| Crystal | Symmetry | Case | Functional | Result | expt. |
|---|---|---|---|---|---|
| Ga3In2Y3O12 garnet | - | - | r2SCAN, at 300 K with vibrations | r2SCAN volume at 300 K including vibrational effects 12.59 Å³/atom | - |
| Li2SiO3 | Cmc21, #36 | - | HSE06 | theoretical smallest direct gap 7.49 eV; ρ 2.54 g/cm3; decomposition energy (negative if stable) -38 meV/atom | density 2.52 g/cm³ |
| ZrKS2 | R-3m, #166 | - | r2SCAN+rVV10 | ρ 3.64 g/cm3; decomposition energy (negative if stable) -1 meV/atom; E_coh per atom 5.05 eV per atom; N(EF) 0.40 per eV per atom | - |
| OsTi15Hf8O48 | P1, #1 | pH: 7 | a Pourbaix diagram (r2SCAN, with tabulated energies of ions and oxides) | Pourbaix decomposition energy at pH 7 and 1.23 V 0.05 eV per atom; proportion of atoms other than O and H forming aqueous or gaseous species at 1.23 V and pH 7 4 %; PBR based on oxygen-containing solid products (pH 7, 1.23 V) 0.9 | - |
| Cu2MgBa2 (0001) surface | R-3m, #166 | - | r2SCAN | work function φ 2.45 eV | - |
| Hf15CaSi16 | Cm, #8 | - | r2SCAN | modulus of rigidity 95 GPa; tensile modulus 234 GPa | - |
| L10 FePd | P4/mmm | - | r2SCAN | maximum atomic magnetic moment μ_max 3.26 μB; μ0M 1.49 T; Fermi-level spin polarization magnitude 59 %; ferromagnetic stabilization energy relative to the lowest competing magnetic order 88 meV per magnetic atom | ordered moment 3.01 μB (for Fe, extrapolated from room temperature to 0 K, by neutron diffraction); FePd (L1_0, P4/mmm): saturation magnetisation 1.382 T (298 K) |
| NbTa3Se2 | P4mm, #99 | - | r2SCAN+rVV10 | V/N 18.9 Å³/atom | - |